First-principles data

Within PBE0@PBE, a (11-20)-oriented surface of layered alpha-lithium aluminate (5.6 Å thick) is found to have an E_vac − E_CBM of 1.74 eV. In experiments on GeS (Pnma), the electron affinity is 4.11 eV (photoemission ionisation energy minus band gap). Within DFT (LDA), a two-dimensional structure of orthorhombic germanium monosulfide (2L) is found to have an E_vac − E_CBM of 3.74 eV.